Calculated properties

- O₁₂ReW₃ (I4mm): EV93 (remark: doubtful) extinction coefficient at 589 nm 0.136
- parawollastonite-type cadmium metasilicate, under uniaxial strain of +1% in the [010] direction: PBEsol volume 12.7 Å³/atom; vs measured: unstrained CdSiO3 (P21/c): volume 12.62 Å³/atom (293 K, diffraction)
- CoIrZr₂ (R3̄m), with the lattice vectors of Ti₂IrCo: PBEsol density of states within about 0.4 eV of the Fermi level 0.772 states/eV per atom, shear modulus (Hill average) 37.82 GPa, Young's modulus (Hill average) 109.7 GPa, elastic constant C11 460.6 GPa, elastic constant C12 328.2 GPa, elastic constant C13 298.5 GPa
- CF₂OS (P2₁/c), (010)-plane biaxial strain: -0.75%: r2SCAN+rVV10 (remark: doubtful) hole mass (harmonic mean over directions) 3.171 m_e
- dolomite-type C₂CdMgO₆: B1WC calculated smallest direct gap 6.147 eV
- Pb5CdSn2Se8 (Cm): SCAN (remark: doubtful: it includes the strain energy of another functional's geometry) energy of formation -0.54 eV/atom
- Zn3Ga3Si2TaO14 (P321): r2SCAN mean electron mass 0.35 m_e
- YNiCu (Pmma): MACE-MPA-0 (machine-learned potential) volume 18.1 Å³/atom
- CrRb₃Te₄ (I4̄3m): SevenNet-l3i5 (machine-learned potential) volume 42.1 Å³/atom
- Ge₃NiPt₂Ti₂Zr (P1), P1-ordered, unlike-pair fraction 50%: PBEsol calculated band gap 0.79 eV
- KLa₂NbO₆ (C2/m): r2SCAN mean electron mass 2.33 m_e
- SnTe2 (P63mc), -1.5% uniaxial strain along [0001]: LDA density of states within about 0.2 eV of the Fermi level 0.500 states/eV per atom